Computed values

Crystal  Space group  System  Theory  Theoretical band gap [eV]  observed
Y2ZnIn  -  (110) film, about 10 Å thick, with Pb for the outermost In  HSE06  0.00  -
In2AlP3  Cm  -  HSE12  2.43  -
Sn6Se3S2  C2/m  -  PBEsol  0.00  -
neodymium oxysulfide  P-3m1  -  sX-LDA  3.58  band gap 4.28 eV (optical band gap)